Simulation summary

| Crystal | Space group | Case | Theory | Result | experiment |
|---|---|---|---|---|---|
| orthorhombic V3Mo2B6 | Cmmm, #65 | (111) surface plane | r²SCAN | E_vac − E_F 4.7 eV | - |
| alpha-titanium aluminum carbide 312 | - | (0001) surface plane | r²SCAN | E_surf 2.1 J/m^2 | - |
| tetragonal Sc2GeO2 | I4/mmm, #139 | - | r²SCAN | mass per unit volume 4.08 g/cc; energy above the lowest-energy combination of other phases 249 meV/atom; cohesive energy per atom 6.08 eV/atom; total density of states (TDOS) at E_F 0.24 per eV per atom | - |
| monoclinic WO(PO4) | P2_1, #4 | - | r2SCAN+U+rVV10 | V/N 14 Å3/atom | WO(PO4) (Pna21): volume 13.67 Å³/atom (diffraction) |
| orthorhombic GaAl4Sb5 | Imm2, #44 | - | r2SCAN+rVV10 | rigidity modulus 33 GPa; Young's modulus 82 GPa | - |
| monoclinic MnNi3Ga | C2/c, #15 | - | r²SCAN | max. atomic moment 3.51 Bohr magnetons; saturation magnetisation μ_0M_s 0.00 T; modulus of the electron spin polarization P(E_F) 0.00 %; energy change from FM to the most stable non-FM ordering -7 meV per magnetic atom | - |
| triclinic Ni6Pt5 | P1, #1 | - | r²SCAN | total magnetic moment per atom 0.6 Bohr magnetons per atom | - |
| monoclinic Ga4V2O9 | C2/m, #12 | - | r2SCAN+U | B_0 180 GPa | - |
| monoclinic Sr3B2S6 | C2/c, #15 | - | diffusion Monte Carlo on cohesion (with LDA's fixed nodes) | atomisation energy per atom calculated with diffusion QMC 4.78 eV/atom | - |
| orthorhombic Sc6Au5Cd | Cmmm, #65 | - | r²SCAN | formation energy per atom -0.8 eV/atom | - |
| cubic Li5Hf3Se8 | P4_332, #212 | - | r2SCAN+rVV10 | mass per unit volume 6.27 g/cc; energy above the lowest-energy combination of other phases 18 meV/atom; cohesive energy per atom 4.61 eV/atom; total density of states (TDOS) at E_F 0.32 per eV per atom | - |
| spinel zinc ferrite | - | - | r²SCAN | formation energy per atom -1.6 eV/atom | formation enthalpy -1171 kJ/mol (cubic) |